Simulation summary

compound & space group & case & experiment & method & remark & result \\
\hline
AlZnSbS & R3m & - & - & r2SCAN+rVV10 & - & enthalpy of formation -0.53 eV atom⁻¹ \\
TiV2O4 & Cmmm & - & - & HSE & - & calculated band-gap energy 1.34 eV \\
Ca4ZnO5 & C2/m & - & - & HSE & - & calculated band-gap energy 5.01 eV \\
SiO2 & I-42d & - & SiO2 (P3221): thermal conductivity 10.4 W/(m K) (along c, 300 K, TPRC recommended value from measurements); SiO2 (quartz, P3121): thermal conductivity 0.0621 W/(cm K) (single crystal, in the basal plane, 300 K, recommended values, high purity) & HSE & - & lattice thermal conductivity along the a axis at 300 K from the Boltzmann transport equation with HSE06 8.72 W m-1 K-1; κph,b (300 K, HSE06 BTE) 8.72 W m-1 K-1; BTE-predicted c-direction phonon thermal conductivity κph at 300 K in HSE06 8.37 W m-1 K-1; Λ at κ_cum/κL = 0.5 (HSE06 phonon BTE, 300 K) 6.6 nm; Tr(κL)/3 of the isotope-pure crystal at 300 K from the phonon Boltzmann equation with HSE06 8.62 W m-1 K-1; fraction of the scattering of heat-carrying phonons arising from four-phonon (4ph) processes in an HSE06 Boltzmann transport calculation at 300 K 33.2 % \\
La6ZnSi2 & P-62m & - & - & revTPSS & - & net magnetization 0.00 μB/atom \\
Bi2SnTe4 & R-3m & - & - & HSE & without spin-orbit coupling & calculated band-gap energy 0.66 eV \\
Ti3CoSe6 & R-3 & - & - & r²SCAN & the magnetic order is undecided & net magnetization 0.00 μB/atom \\
TaAl5 & P4/nmm & - & - & r²SCAN & - & principal plasma energy ratio ħω_p,mid/ħω_p,max 1; integrated solar absorptance A_sol of an optically flat surface 37 %; light transmittance τv of a layer of thickness 10 nm under daylight illumination 11 %; plasmonic FOM (−Re ε/Im ε) at 633 nm 0.00; spectral reflectance at 633 nm 62 %; absolute reflectance anisotropy between polarizations at 633 nm 3 points \\
Ag3SnTe3 & R-3 & temperature: 300 & - & Boltzmann equation in r2SCAN+rVV10 & - & mode-averaged phonon linewidth normalized by frequency at 300 K in r2SCAN with van der Waals corrections 23.5 % \\
Zn2TeS & R3m & - & - & Boltzmann equation in r2SCAN+rVV10 & - & off-diagonal share of the lattice thermal conductivity at 300 K from r2SCAN Boltzmann transport 0.82 %; anisotropy factor κ_lat(max)/κ_lat(min) at T = 300 K from the BTE with the r2SCAN meta-GGA 1.14; worst-direction phonon thermal conductivity kph at 300 K (Boltzmann transport, r2SCAN) 9.54 W m-1 K-1; ⟨Γ/ω⟩ (phonon BTE, r2SCAN, 300 K) 2.19 %; directionally averaged lattice thermal conductivity κL at 300 K from the r2SCAN phonon BTE 10.41 W m-1 K-1; average lattice thermal conductivity at 300 K for a grain size of 20 nm (r2SCAN+rVV10) 2.51 W m-1 K-1 \\
PbSn3O8 & P3221 & - & - & HSE & - & enthalpy of formation -1.11 eV atom⁻¹ \\
TiFe & Pm-3m & (110) surface, no spin & - & r²SCAN & - & E_vac − EF 4.52 eV \\